orthorhombic Ni₆Ti₂HfMg₃ (space group Cmmm, #65) | HSE06 | theoretical bandgap: 0.00 eV
orthorhombic WNbTa₆C₄N₄ (space group Fmm2, #42), +1% strain applied along the [010] axis | PBEsol | theoretical bandgap: 0.00 eV
rhombohedral Sn₃ZrS₇Se (space group R3m, #160) | ωB97X | theoretical bandgap: 5.78 eV
ZrNbW4Cr2N4 (space group I4mm), -1.2% uniaxial strain along [001] | r2SCAN | theoretical bandgap: 0.00 eV
triclinic C₄H₄Cl₂ (space group P1̄, #2) | PBEsol+D3 | theoretical bandgap: 2.66 eV
hexagonal nitrogen (N) (space group P6₃/mmc, #194), +1% (0001) biaxial strain | PBEsol+D3 | theoretical bandgap: 7.00 eV [experiment: N2 (Pa-3): optical gap = 8.5 eV (film, 6 K, VUV absorption)]
monoclinic AlScAg₂O₄ (space group P2/m, #10) | HSE06 | theoretical bandgap: 3.00 eV
triclinic CaAsP₂ (space group P1̄, #2) | B1WC | theoretical bandgap: 1.19 eV
SrLaRu2Ge2 (space group P4mm) | HISS | theoretical bandgap: 0.00 eV
monoclinic Ta₃Mg₂O₈ (space group C2/m, #12) | LDA | theoretical bandgap: 0.00 eV
rhombohedral ordered Cd₀.₅Zn₀.₅Te (space group R3m, #160) | GW (G0W0 from PBE) | theoretical bandgap: 1.65 eV
anti-Ruddlesden–Popper Ca₄As₂O (space group I4/mmm, #139), +1.5% (100) biaxial strain | r2SCAN | theoretical bandgap: 1.57 eV